formula & symmetry & experiment & theory & remark & result \\
\hline
In$_{2}$O(PO$_{4}$) & P$\bar{1}$, triclinic & - & hybrid DFT (HSE06) & - & theoretical minimum direct band gap 3.72 eV \\
LuTiTaO$_{6}$ & P2$_{1}$/c, monoclinic & - & PBE0 & - & theoretical minimum direct band gap 6.04 eV; ρ 8.01 g/cm³; energy relative to competing phases 2 meV per atom \\
Mg$_{3}$CdS$_{4}$ & Pmn2$_{1}$, orthorhombic & - & hybrid DFT (HSE06) & - & theoretical minimum direct band gap 3.85 eV; theoretical SOC-corrected band gap 3.84 eV; ρ 2.78 g/cm³; energy relative to competing phases 10 meV per atom \\
Sr$_{3}$GeO$_{5}$ & P4/ncc, tetragonal & - & r²SCAN0 & - & theoretical minimum direct band gap 5.85 eV; ρ 5.01 g/cm³; energy relative to competing phases 6 meV per atom \\
NaZn$_{2}$GaTe$_{4}$ & I$\bar{4}$2m, tetragonal & - & hybrid DFT (HSE06) & - & theoretical minimum direct band gap 1.92 eV \\
TlHoTe4 & P4/nbm & - & hybrid DFT (HSE06) & 4f levels left out & theoretical minimum direct band gap 1.59 eV \\
Sc$_{3}$GaO$_{6}$ & R$\bar{3}$, rhombohedral & - & hybrid DFT (HSE06) & - & theoretical minimum direct band gap 6.38 eV; ρ 4.40 g/cm³; energy relative to competing phases 13 meV per atom \\
calcium hexaaluminate (CaAl$_{12}$O$_{19}$) & P6$_{3}$/mmc, hexagonal & - & hybrid DFT (HSE06) & - & theoretical minimum direct band gap 6.41 eV \\
Y2GaN3 & C2/c & - & DFT (r2SCAN) & - & theoretical minimum direct band gap 2.44 eV \\
ZnBeTe$_{2}$ & I$\bar{4}$2d, tetragonal & - & hybrid DFT (HSE06) & - & theoretical minimum direct band gap 2.87 eV \\
Ca$_{4}$ZrN$_{4}$ & P$\bar{1}$, triclinic & - & hybrid DFT (HSE06) & - & theoretical minimum direct band gap 2.27 eV \\
ZnAlSbTe & R3m, rhombohedral & - & hybrid DFT (HSE06) & - & theoretical minimum direct band gap 2.05 eV \\
Bi3AsS3 & P21/m & - & hybrid DFT (HSE06) & - & theoretical minimum direct band gap 0.70 eV \\
Hf2(CN2)N2 & P-3m1 & - & hybrid DFT (HSE06) & - & theoretical minimum direct band gap 3.89 eV \\
GeSeS & P2$_{1}$/c, monoclinic & - & hybrid DFT (HSE06) & - & theoretical minimum direct band gap 2.99 eV \\
Ga$_{4}$V$_{2}$O$_{9}$ & C2/m, monoclinic & - & hybrid DFT (HSE06) & - & theoretical minimum direct band gap 3.28 eV; theoretical SOC-corrected band gap 3.28 eV \\
NaGeSbTe$_{3}$ & P3m1, trigonal & - & hybrid DFT (HSE06) & - & theoretical minimum direct band gap 1.38 eV \\
LiCu$_{2}$TaSe$_{4}$ & P$\bar{4}$2m, tetragonal & - & hybrid DFT (HSE06) & - & theoretical minimum direct band gap 2.82 eV; theoretical SOC-corrected band gap 2.42 eV; ρ 5.06 g/cm³; energy relative to competing phases -1 meV per atom \\
PtS2 & P-3m1 & density 7.66 g/cm³ (hexagonal, powder) & HSE06+D3 & - & theoretical minimum direct band gap 1.42 eV; ρ 8.42 g/cm³; energy relative to competing phases -47 meV per atom \\
Ca$_{5}$V$_{3}$O$_{13}$ & P6$_{3}$/m, hexagonal & - & hybrid DFT (HSE06) & - & theoretical minimum direct band gap 3.44 eV \\
gallium phosphide (GaP) & - & smallest direct gap 2.76 eV (E0 transition), band gap 2.26 eV (300 K) & hybrid DFT (HSE06) & - & theoretical minimum direct band gap 2.87 eV; theoretical SOC-corrected band gap 2.22 eV \\
InGeTe$_{3}$ & R$\bar{3}$, rhombohedral & - & hybrid DFT (HSE06) & - & theoretical minimum direct band gap 1.31 eV; theoretical SOC-corrected band gap 1.03 eV; ρ 5.52 g/cm³; energy relative to competing phases -10 meV per atom \\
AlGe$_{3}$C$_{3}$N & Pm, monoclinic & - & hybrid DFT (HSE06) & - & theoretical minimum direct band gap 3.77 eV; theoretical SOC-corrected band gap 2.77 eV \\
Ca$_{2}$TmNbO$_{6}$ & Imm2, orthorhombic & - & hybrid DFT (HSE06) & 4f levels left out & theoretical minimum direct band gap 4.66 eV \\